Calculated properties

1. TiMoS₃Se in No. 156: rVV10 DOS within ~0.2 eV of E_F 0.425 states/eV per atom
2. Zr3Al3Si2C4 in P-3m1, on the lattice of Ti3Al3Si2C4: r2SCAN+SOC DOS within ~0.4 eV of E_F 0.244 states/eV per atom
3. Nb3CuAu2Zn6 in Cmmm, -3.6% uniaxial strain along [010], other dimensions held: optB88-vdW DOS within ~0.4 eV of E_F 0.404 states/eV per atom
4. Zr₃PdPt₂Zn₃In₃ in No. 44: PET-OMAD-S (machine-learned potential) bulk modulus K 128 GPa
5. AgHg₂GaSe₃S in No. 8: LDA V/N 25.1 A^3/atom
6. InSb3Se2Te4 in R3m: r2SCAN+D3(BJ) wavenumber of the lowest-lying optical phonon at the Brillouin zone centre (negative if imaginary) 15.95 1/cm
7. HgGePAs in No. 24: GGA-PBEsol (remark: without LO-TO splitting) highest-frequency Γ mode without LO–TO splitting 344 1/cm
8. alpha-Ti, under uniaxial strain of +2% in the [0001] direction: AM05 V/N 17.0 A^3/atom; vs experiment: unstrained Ti (P63/mmc): volume = 17.66 Å³/atom (diffraction)
9. Ti3ReAu2 in P4/mmm: HSE polycrystalline transverse sound velocity 2.410 km/s, Debye temperature Θ_D from the average sound velocity 315.6 K
10. potassium magnesium antimonide (KMg₄Sb₃) in No. 166, biaxial ε_∥ = +1%, (0001) plane: MACE-MPA-0+D3(BJ) (machine-learned potential) (remark: without LO-TO splitting) highest-frequency Γ mode without LO–TO splitting 289 1/cm
11. PdAuSn₄ intermetallic in No. 123: r²SCAN E_f -0.19 eV per atom
12. GaAl₃N₃Sb in No. 8: HSE V/N 15.4 A^3/atom